First-principles data

LaOsP (#198) by GGA-PBE → net spin moment 0.00 Bohr magnetons per atom
Ag5Fe3O10Zn2 (#12) by r²SCAN → atomic volume 11.9 Å3/atom
Li2Nd2Si3 (#63) by GGA-PBE → calculated density 4.62 g cm⁻³, energy above the convex hull of competing phases -16 meV per atom, electronic density of states at the Fermi level N(E_F) 0.18 per eV per atom
Hf2CuSb3 (P-4m2) by r²SCAN → formation enthalpy -0.40 eV atom⁻¹
K2NaAlH5 (C2) by GW (G0W0 from r2SCAN) → calculated band gap 1.28 eV
Ba2FeO6U (#225) by r2SCAN+U → calculated band gap 1.07 eV
LiLu2O6Ru (#14) by r²SCAN → formation enthalpy -2.69 eV atom⁻¹
MnO2Rb (#63) by HSE → calculated band gap 3.73 eV
OsSbSe (#198) by GGA-PBE → atomic volume 20.5 Å3/atom
Cs2Pd3S4 (#69) by r2SCAN+rVV10 → net spin moment 0.00 Bohr magnetons per atom
Be5Si5C6N2 (P3m1) by HSE → calculated band gap 0.46 eV
LiSn (#10) by GGA-PBE → formation enthalpy -0.33 eV atom⁻¹ [measured: LiSn (ζ): formation enthalpy -70.2 kJ/mol, or -0.364 eV/atom]
Ni3Pt (#139) by GGA-PBE → atomic volume 12.2 Å3/atom
As2LaNaRb2 (#72) by HSE → calculated band gap 1.56 eV
Au2ReSc3 (#164) by r²SCAN → shear modulus 42 GPa, Young's modulus 113 GPa
ErO2Rb (#166) by r2SCAN+rVV10 → atomic volume 16.4 Å3/atom [measured: volume 16.66 Å³/atom (diffraction)]
BaCl5Tl3 (#19) by r2SCAN+rVV10 → net spin moment 0.00 Bohr magnetons per atom
manganese sesquioxide (Mn2O3) (#15) by r²SCAN → calculated density 5.14 g cm⁻³, energy above the convex hull of competing phases 28 meV per atom, E_coh 5.04 eV atom⁻¹ [measured: Mn2O3 (Ia-3): density 4.81 g/cm³ (given as specific gravity); Mn2O3 (phase not stated): cohesive energy 4.76 eV per atom]
Co2MgSn (#225) by GGA-PBE → atomic volume 14.3 Å3/atom
AsC6F9Sb2 (#6) by r2SCAN+rVV10 → calculated density 3.76 g cm⁻³, energy above the convex hull of competing phases 30 meV per atom, E_coh 5.09 eV atom⁻¹
FeO7ScSi2 (#5) by r2SCAN+U → calculated density 3.67 g cm⁻³, energy above the convex hull of competing phases 26 meV per atom
Pd2ZnAl (Fm-3m) by r²SCAN → B_0 167 GPa
KNa5O3 (#11) by GGA-PBE → formation enthalpy -1.14 eV atom⁻¹
Ba2BiNiO6 (R-3m) by r2SCAN+U → maximum on-site magnetic moment 1.66 μB, magnetisation μ_0M 0.00 T, min(E_non-FM) − E_FM -35 meV per magnetic atom